DFT results

Q: What does RPBE give for Ta₂S₅ (space group I4/mmm) (remark: doubtful: it includes the strain energy of another functional's geometry)?
A: The energy relative to the Pmm2 structure is 28.73 meV/atom.

Task: estimate the r²SCAN result for CoPdSi (space group P6̄2m) (nonmagnetic calculation).
Answer: theoretical band gap 0.00 eV

Task: estimate the LDA result for MoVS₂Te₂ (space group P6̄m2) (remark: doubtful: it includes the strain energy of another functional's geometry).
Answer: formation energy -0.69 eV per atom

Task: estimate the PBE+D3 result for In2S (space group Pn-3m) (remark: doubtful).
Answer: density of states within about 0.2 eV of the Fermi level 0.970 states/eV per atom

Q: What does PBE+D3(BJ) give for PbSiAs₂ (space group R3m)?
A: The lattice constant a is 3.870 Å, the lattice constant c is 26.04 Å, the density is 5.678 g/cm³ and the mean distance to the nearest neighbour is 2.460 Å.

Q: What does MACE-MPA-0 (machine-learned potential) give for LiAu₂N (space group P4/mmm)?
A: The bulk modulus is 63 GPa.

Q: What does PBE give for Cd₂Zn₃Se₄Te (space group Imm2) (ε_biax = -3% in the (001) plane)?
A: The theoretical smallest direct gap is 0.376 eV.

In experiments on Bi (R-3m), the volume is 35.39 Å³/atom (diffraction).
Q: What does PBE give for simple cubic Bi (space group Pm3̄m)?
A: The volume is 35.1 Å³ per atom.

Q: What does PBEsol give for ordered Zr₀.₅Ti₀.₅Se₂ (space group P2/c) (remark: without LO-TO splitting)?
A: The highest zone-center phonon frequency is 259 cm⁻¹.

Q: What does PBEsol give for hexagonal Gd2O3 (space group P-3m1) (-3% uniaxial strain along [1-100])?
A: The largest spin moment on one atom is 6.755 μB, the energy relative to the unstrained cell is 4.252 meV/atom and the uniaxial stress, positive in tension is -3.380 GPa.

Task: estimate the PBEsol result for Co₂Ni₃Si₁₀ (space group R3̄m) (+1.6% (0001) biaxial strain, out-of-plane dimension fixed).
Answer: mean distance to the nearest neighbour 2.303 Å, shortest distance from Ni to its first shell of neighbours 2.316 Å and longest distance from Ni to its first shell of neighbours 2.412 Å

Task: estimate the GW (G0W0@PBEsol) result for SnSi₂Ge₃ (space group Imm2) (-3% [010] uniaxial strain).
Answer: theoretical smallest direct gap 0.934 eV

Task: estimate the PBE result for HfWN₂ (space group P6̄m2) (ε_biax = -1.2% in the (0001) plane).
Answer: density of states within about 0.2 eV of the Fermi level 0.227 states/eV per atom, mean Fermi velocity 2.825 10⁵ m/s, energy relative to the unstrained cell 5.602 meV/atom and mean in-plane stress, positive in tension -7.321 GPa

Q: What does PBE0@PBE give for Cd₆Hg₂MgZnTe₁₀ (space group Pm)?
A: The theoretical band gap is 1.62 eV.

Q: What does PBE give for Sn₃CSi (space group R3m)?
A: The volume is 24.0 Å³ per atom.

Measurements on CrSe (P63/mmc) find a volume of 17.97 Å³/atom (diffraction).
Q: What does PBEsol give for CrSe (space group F4̄3m)?
A: The volume is 23.4 Å³ per atom.